[PBEsol] AmOBr (P4/nmm): V/N = 20.2 Å³/atom [observed: volume 20.20 Å³/atom (diffraction)]
[optB88-vdW] Cu3AsSe2S2 (P-42m), 2/2 SL: D(E) averaged from about 0.4 eV below to about 0.4 eV above E_F = 0.431 states/eV per atom
[PBEsol] CuPtCo2O4 (P2/c), 2/2 SL: D(E) averaged from about 0.4 eV below to about 0.4 eV above E_F = 0.553 states/eV per atom
[PBEsol] LaLuO3 (P2/c), 2/2 SL (remark: doubtful): hole eff. mass (directional harmonic avg.) = 2.078 m₀
[r2SCAN] NbCoSi (Pnma): formation energy from the elements = -0.71 eV atom⁻¹
[HSE06] MoCoIr2 (P4/mmm): computed E_g = 0.00 eV
[LDA] ZrAuGa (P6_3/mmc): D(E) averaged from about 0.4 eV below to about 0.4 eV above E_F = 0.628 states/eV per atom
[r2SCAN] Pt2AgIn (P4/mmm): V/N = 16.9 Å³/atom
[optB86b-vdW] CrRuFeGa (F-43m) (remark: doubtful: it includes the strain energy of another functional's geometry): formation energy from the elements = -0.09 eV atom⁻¹
[PBEsol] Cu2GeTeSe2 (Cmc21): reflectance at 589 nm = 37.98 %, refractive index at a wavelength of 589 nm = 3.365, k at 589 nm = 1.628, refractive index at a wavelength of 193 nm = 2.004, k at 193 nm = 2.115
[AM05] Mg2Ag2AsP (P4mm), 3/3 SL (remark: doubtful: it includes the strain energy of another functional's geometry): formation energy from the elements = -0.28 eV atom⁻¹
[PBEsol+SOC] EuFCl (P4/nmm): maximum atom-resolved spin moment = 6.639 μB, maximum magnitude of the site-projected orbital moment = 0.046 μB
[PBEsol] IrRhGe2 (P2_1/c), 2/2 SL: computed E_g = 0.00 eV
[HSE06] Ba2H2O2BrCl (P3m1), 2 + 2 superlattice: V/N = 23.0 Å³/atom
[MS-PBEl] RuC (P-6m2): formation energy from the elements = 0.68 eV atom⁻¹
[r2SCAN] InNbO4 (P2_12_12): computed E_g = 2.71 eV
[DD-RSH-CAM] KScO2 (P6_3/mmc): photon energy at which the absorption coefficient reaches 10 μm⁻¹ = 7.843 eV, reflectance at 589 nm = 7.701 %, refractive index at a wavelength of 589 nm = 1.768, k at 589 nm = 0.000, refractive index at a wavelength of 193 nm = 2.011, k at 193 nm = 0.000
[r2SCAN] RbKH2S2O6 (P1), 1/1 SL: electron band mass = 1.47 m₀
[PBEsol] 2H-SiC (P63mc): Voigt–Reuss–Hill shear modulus = 184.6 GPa, Young's modulus (Voigt–Reuss–Hill average) = 433.7 GPa, C11 = 503.5 GPa, C12 = 110.3 GPa, C13 = 56.36 GPa, C33 = 545.2 GPa [observed: SiC (phase not stated): shear modulus 169 GPa (296 K, listed among synthetic fibers); SiC (α, P63mc): Young's modulus 390 GPa (ceramic, sintered)]
[HSE06] LaZrScSi (C2/m), 2/2 SL: computed E_g = 0.00 eV
[v2-sregTM] W4RuRhAg2 (P4/mmm), 1/1 SL: D(E) averaged from about 0.4 eV below to about 0.4 eV above E_F = 0.769 states/eV per atom
[r²SCAN-L] Fr2ZnCdAs2 (P-6m2), 1/1 SL: computed E_g = 0.00 eV
[vdW-DF-cx] Hf2Nb2C2SeS (P-6m2), 1/1 SL (remark: doubtful: it includes the strain energy of another functional's geometry): formation energy from the elements = -1.16 eV atom⁻¹
[MS1] VSeS (P-3m1), 2 + 2 superlattice: D(E) averaged from about 0.4 eV below to about 0.4 eV above E_F = 0.625 states/eV per atom
[HSE06] RuBC (Pmm2), 1/1 SL: computed E_g = 0.00 eV
[MS1] CsAuS2 (P4/mbm) (remark: doubtful: it includes the strain energy of another functional's geometry): formation energy from the elements = -0.67 eV atom⁻¹
[HSEsol] Po3Bi2, two-dimensional structure, bilayer, 180° twist, Po above subsurface Po: ionization potential = 4.96 eV
[PBEsol] TaVSi4 (P4/mmm), 1/1 SL: D(E) averaged from about 0.4 eV below to about 0.4 eV above E_F = 0.348 states/eV per atom
[r2SCAN] Au6CuPdIn2 (P3m1), 2/2 SL: formation energy from the elements = -0.08 eV atom⁻¹
[PET-OMat-S (machine-learned potential)] KCuC2 (P4_2/mmc): formation energy from the elements = 0.21 eV atom⁻¹
[PET-OMAD-S (machine-learned potential)] SrAuSnPb (Amm2), 1/1 SL: maximum zone-centre phonon frequency ω_max of the modelled cell = 168.4 1/cm
[HSE06] InSn (P-6m2), 1/1 SL: D(E) averaged from about 0.4 eV below to about 0.4 eV above E_F = 0.464 states/eV per atom